How well do first-principles methods describe K5H3S5O14 (C2/m)?

Volume
- calculated, r²SCAN: 15.83 Å³/atom
- measured: 15.94 Å³/atom (diffraction)